Simulation summary

strontium ferromolybdate (space group P4/mmm) | r²SCAN (remark: doubtful) | density of states within about 0.2 eV of the Fermi level 0.193 states/eV per atom | spin polarisation near the Fermi level -71.75 % | largest spin moment on one atom 4.011 μB
Ba2MnMoO6 (space group Fm-3m), at a pressure of 10 GPa | GGA-PBEsol (remark: doubtful) | density of states within about 0.2 eV of the Fermi level 0.289 states/eV per atom | spin polarisation near the Fermi level -60.32 % | largest spin moment on one atom 1.740 μB; vs experiment: Ba2MnMoO6 (cubic rock-salt-ordered double perovskite, Fm-3m) at ambient pressure: ordered moment 4.04 μB (powder, for Mn, neutron diffraction)
SnGe3Pb6 (space group Imm2) | AM05 | density of states within about 0.2 eV of the Fermi level 0.208 states/eV per atom
Ba2HfTaO6 (space group P4/mmm), +2% (110) biaxial strain | BLYP | density of states within about 0.2 eV of the Fermi level 0.246 states/eV per atom
ZnBi2 (space group P-3m1) | HSE (remark: doubtful: the cells may differ in a second way, such as a distortion that only some of them made, so their differences needn't come from the stated change) | density of states within about 0.2 eV of the Fermi level 0.305 states/eV per atom
TaNbB3 (space group Amm2), +1.5% uniaxial strain along [010], other dimensions held | TM | density of states within about 0.2 eV of the Fermi level 0.271 states/eV per atom
YFe2C6 (space group P6/mmm), in the unit cell of YFe2O6 | WC | density of states within about 0.2 eV of the Fermi level 0.599 states/eV per atom | spin polarisation near the Fermi level -17.57 % | largest spin moment on one atom 1.934 μB
Y4Pt4Ga (space group C2/m) | GGA-PBEsol | density of states within about 0.2 eV of the Fermi level 0.643 states/eV per atom | shear modulus (Hill average) 28.27 GPa | Young's modulus (Hill average) 78.34 GPa | Poisson's ratio (Hill average) 0.386 | longitudinal speed of sound in a polycrystal 3.789 km/s | transverse speed of sound in a polycrystal 1.635 km/s
Nb5C4N (space group R-3m) | HSE | density of states within about 0.2 eV of the Fermi level 0.351 states/eV per atom
SrWF6 (space group Fm-3m), Fm-3m starting geometry | vdW-DF-cx (remark: doubtful: the average over energy may be far from the value at the Fermi level itself, and can even change the other way) | density of states within about 0.2 eV of the Fermi level 1.967 states/eV per atom
LaMnO3 (space group C2/m) | GGA-PBEsol (remark: not the ground state) | density of states within about 0.2 eV of the Fermi level 0.131 states/eV per atom | largest spin moment on one atom 3.015 μB; vs experiment: LaMnO3 (Pnma): ordered moment 3.7 μB (for Mn)
germanium telluride (space group Pmma) | HSE06+D3(BJ) | density of states within about 0.2 eV of the Fermi level 0.137 states/eV per atom
iridium monosilicide (space group P2_1/c), -1.2% (001) biaxial strain | BEEF-vdW | density of states within about 0.2 eV of the Fermi level 0.113 states/eV per atom | energy relative to the unstrained cell 4.704 meV/atom | mean in-plane stress, positive in tension -4.426 GPa
B2 IrAl (space group Pm-3m), -0.75% uniaxial strain along [001] | DFT-LDA (remark: doubtful: the average over energy may be far from the value at the Fermi level itself, and can even change the other way) | density of states within about 0.2 eV of the Fermi level 0.352 states/eV per atom
Fe2PtNiN (space group P4/mmm), at a pressure of 15 GPa | HSE | density of states within about 0.2 eV of the Fermi level 0.257 states/eV per atom | spin polarisation near the Fermi level -48.77 % | largest spin moment on one atom 3.052 μB
rock-salt ScN (space group Fm-3m) | DFT-LDA | density of states within about 0.2 eV of the Fermi level 0.034 states/eV per atom